Crystal  Symmetry  System  Method  Volume [Å³/atom]  experiment
delafossite GaCuO<sub>2</sub>  R-3m, #166  -  PET-OMat-S (machine-learned potential)  11.4  volume 11.32 Å³/atom (diffraction)
zinc-blende BP  F-43m  -  DFT (LDA)  11.4  volume 11.77 Å³/atom (diffraction)
zinc-blende AlP  -  ε_[001] = +2.4%, uniaxial  DFT-PBEsol  20.6  -
B4 ZnO  -  ε<sub>biax</sub> = -1% in the (0001) plane  AM05  11.8  unstrained ZnO (P63mc): volume 11.90 Å³/atom (293 K, diffraction)